First-principles data

- Ta4AlC3 in P6_3/mmc, No. 194: r²SCANh lattice parameter a 3.081 Å, unit-cell parameter c 24.592 Å [lab value: a = 3.09, c = 23.7 Å (β)]
- cobaltous fluoride in P4_2/mnm, No. 136: r2SCAN lattice parameter a 4.664 Å, unit-cell parameter c 3.186 Å [lab value: a = 4.7, c = 3.19 Å (rutile)]
- strontium lithium aluminum nitride in P-1, No. 2: PBEsol lattice parameter a 5.832 Å, b 7.465 Å, unit-cell parameter c 9.912 Å, angle between the b and c axes 83.57 degrees, unit-cell parameter γ 79.57 degrees
- tetragonal CsPb2Br5: revTPSS lattice parameter a 8.469 Å, unit-cell parameter c 15.854 Å [lab value: a = 8.476, c = 15.197 Å (powder XRD)]
- BaCoF4 in Cmc2_1, No. 36: PBEsol lattice parameter a 4.160 Å, b 14.517 Å, unit-cell parameter c 5.797 Å [lab value: a = 4.21, b = 14.628, c = 5.852 Å (diffraction, on the paper's own axes)]
- Ti2InC in P6_3/mmc, No. 194: LDA lattice parameter a 3.081 Å, unit-cell parameter c 13.882 Å [lab value: a = 3.13, c = 14.06 Å (MAX phase)]
- D022 TaPd3 in I4/mmm: HSEsol lattice parameter a 3.858 Å, unit-cell parameter c 7.918 Å [lab value: a = 3.88, c = 7.978 Å (D022)]
- Cs2AgVS4 in Fddd, No. 70: PBE lattice parameter a 5.861 Å, b 14.379 Å, unit-cell parameter c 24.881 Å [lab value: a = 5.846, b = 13.943, c = 24.241 Å (on the paper's own axes)]
- Ag2PdO2 in Immm: r²SCAN+D3 lattice parameter a 2.991 Å, b 4.545 Å, unit-cell parameter c 9.825 Å [lab value: a = 3.008 Å (X-ray powder diffraction, on the paper's own axes)]
- rutile nickelous fluoride in P4_2/mnm, No. 136: PBE+D3 (remark: D3 may have made this false) lattice parameter a 4.687 Å, unit-cell parameter c 3.087 Å [lab value: a = 4.65, c = 3.083 Å (rutile)]
- AlB2-type scandium diboride: RPBE lattice parameter a 3.162 Å, unit-cell parameter c 3.552 Å [lab value: a = 3.146, c = 3.517 Å (AlB2 type)]
- alpha-diiron trioxide in R-3c, No. 167: r²SCAN+rVV10 lattice parameter a 4.998 Å, unit-cell parameter c 13.711 Å [lab value: a = 5.035 Å (hematite, powder, natural sample, XRD Rietveld refinement)]
- spinel MnV2O4: LAK lattice parameter a 8.577 Å [lab value: a = 8.522 Å (cubic spinel, 298 K)]
- inverse spinel diiron nickel tetraoxide in Imma, No. 74: B3LYP lattice parameter a 5.956 Å, b 5.944 Å, unit-cell parameter c 8.373 Å
- orthorhombic silicon(IV) selenide in Ibam, No. 72: revPBE (remark: it relaxed far from the starting structure) lattice parameter a 8.150 Å, b 14.186 Å, unit-cell parameter c 5.969 Å [lab value: a = 6.003 Å (quoted from Pearson's Handbook, on the paper's own axes)]
- orthorhombic barium dibromide: r²SCAN+D4 lattice parameter a 8.277 Å, b 4.965 Å, unit-cell parameter c 9.949 Å [lab value: a = 8.276, b = 4.956, c = 9.919 Å (quoted from Brackett et al., on the paper's own axes)]
- cubic indium monoarsenide in F-43m, No. 216: r²SCAN+D4 lattice parameter a 6.088 Å [lab value: a = 6.06 Å (unstrained)]
- Ba2GdInSe5 in Cmc2_1, No. 36: revPBE lattice parameter a 4.359 Å, b 19.511 Å, unit-cell parameter c 13.629 Å [lab value: a = 4.269, b = 18.79, c = 13.269 Å (153 K, diffraction, on the paper's own axes)]
- AlV4S8 in F-43m, No. 216: RPBE lattice parameter a 9.833 Å [lab value: a = 9.656 Å (X-ray powder diffraction)]
- ilmenite-type sodium metabismuthate: RPBE lattice parameter a 5.725 Å, unit-cell parameter c 16.755 Å [lab value: a = 5.56, c = 16.02 Å (diffraction)]
- C14 TiCr2 in P63/mmc: revTPSS lattice parameter a 4.837 Å, unit-cell parameter c 7.766 Å [lab value: a = 4.931, c = 7.961 Å (β, C14, MgZn2 type)]
- B11 ZrAg: PBEsol lattice parameter a 3.446 Å, unit-cell parameter c 6.524 Å [lab value: a = 3.47 Å (TiCu type (B11))]
- cubic perovskite caesium tin chloride: HSEsol lattice parameter a 5.519 Å [lab value: a = 5.504 Å (diffraction)]
- tetragonal triuranium silicide: optB88-vdW lattice parameter a 6.041 Å, unit-cell parameter c 8.596 Å [lab value: a = 6.03, c = 8.696 Å (δ, phase stable below 765 C)]